DFT results

Formula	Space group	System	Theory	Mean atomic volume [Å^3/atom]	measured
tetragonal SrSbP	P4/nmm, #129	+2.4% biaxial strain in the (001) plane	DFT (PBEsol)	29	-
tetragonal LaAlO₃	I4/mcm, #140	+1% biaxial strain in the (001) plane	DFT (PBE)	11	unstrained LaAlO3 (Pm-3m): volume = 11.08 Å³/atom (diffraction)
rhombohedral LiGaS₂	R3m, #160	-	DFT (PBEsol)	20	LiGaS2 (Pna21): volume = 20.01 Å³/atom (diffraction)
MoSeS	C2/m	-2% biaxial strain in the (100) plane	SevenNet-0+D3(BJ) (machine-learned potential)	18	-
BaSrCu2O4	Amm2	-1.6% uniaxial strain along [100]	MACE-MPA-0 (machine-learned potential)	16	-
orthorhombic TlTiOSe	Pmm2, #25	-	DFT-LDA	21	-
trigonal Ga₂BN₂Sb	P3m1, #156	-	r²SCAN+rVV10	14	-
hexagonal SiO₂	P6₃22, #182	at 4 GPa	PBEsol+D3(BJ)	14	SiO2 (P3221) at ambient pressure: volume = 12.56 Å³/atom (298 K, diffraction)
wurtzite BeTe	-	+0.75% uniaxial strain along [11-20]	DFT (PBEsol)	22	-
cubic perovskite RbPbBr₃	-	at 2 GPa	MACE-MPA-0 (machine-learned potential)	39	-
trigonal ZnMg₂N₂	P3̄m1, #164	-	DFT (PBE)	12	-
hexagonal YSbTe₄	P6̄m2, #187	-	DFT (PBEsol)	32	-
tetragonal NaScW₂O₈	I4̄, #82	-	PET-MAD-S 1.6 (machine-learned potential)	12	-
monoclinic Pd₂HgNiO₄	C2/m, #12	-	MACE-MPA-0 (machine-learned potential)	14	-
CoNi3Si8	C2/m	+2% uniaxial strain along [010]	GFN1-xTB (tight binding)	15	-
trigonal Mo₃CrS₄Se₄	P3m1, #156	-	rVV10	19	-
monoclinic Ni₄Ag₃In₃	P2/m, #10	-	MACE-MPA-0 (machine-learned potential)	17	-
monoclinic SbGaSe₂Te	Cm, #8	+1% biaxial strain in the (100) plane	PBE+D3(BJ)	26	-
BiNbSe4	Cm	-	PET-OMat-S (machine-learned potential)	29	-
tetragonal La₂CdTe₄	I4̄2d, #122	-	PET-MAD-S 1.6 (machine-learned potential)	33	-
ZnGeCS	Pmm2	-	DFT (PBEsol)	15	-
monoclinic MnNi₃F₈	P2/m, #10	-2.4% biaxial strain in the (001) plane	DFT (PBEsol)	11	-
cubic Ba₂TiSnO₆	Fm3̄m, #225	-	SevenNet-l3i5+D3(BJ) (machine-learned potential)	14	-
K2TaNbO6	P4/mmm	+1% biaxial strain in the (110) plane	PET-MAD-S 1.6 (machine-learned potential)	13	-